## α-caesium chloride
DFT (PBEsol) results
atomic volume: 34 Å³/atom
measured: volume = 35.04 Å³/atom (diffraction)

## α-Ta5Si3 (space group I4/mcm)
DFT (PBEsol) results
atomic volume: 16 Å³/atom
measured: volume = 15.76 Å³/atom (diffraction)

## InScN2 (space group No. 166), uniaxial strain ε = +4.5% along [1-100]
PET-MAD-S 1.6 (machine-learned potential) results
atomic volume: 12 Å³/atom

## Al4Hf8CN3 (space group No. 164), (0001) biaxial strain, ε = +1.5%
SevenNet-l3i5 (machine-learned potential) results
atomic volume: 17 Å³/atom

## Pb6SSe3Te2 (space group No. 6), uniaxial strain ε = +1.5% along [001]
GFN1-xTB (tight binding) results
atomic volume: 27 Å³/atom

## Ge2ZnO3 (space group P4mm)
rev-vdW-DF2 results
atomic volume: 15 Å³/atom

## PdTi2GeSi2 (space group P4mm), at 4 GPa
MACE-MPA-0 (machine-learned potential) results
atomic volume: 15 Å³/atom

## PdPtSe4 (space group No. 14), (001) biaxial strain, ε = -0.5%
optB88-vdW results
atomic volume: 23 Å³/atom

## FeMnPtNi (space group Pmmm), +1% biaxial strain in the (001) plane
MACE-MPA-0 (machine-learned potential) results
atomic volume: 13 Å³/atom

## GeSi2 (space group No. 74)
PET-MAD-S 1.6 (machine-learned potential) results
atomic volume: 21 Å³/atom

## cristobalite-type BPO4 (space group I-4)
PET-MAD-S 1.6 (machine-learned potential) results
atomic volume: 11 Å³/atom
measured: volume = 10.38 Å³/atom (diffraction)

## AuNi (space group No. 166), (0001) biaxial strain, ε = -1%
MACE-MPA-0 (machine-learned potential) results
atomic volume: 15 Å³/atom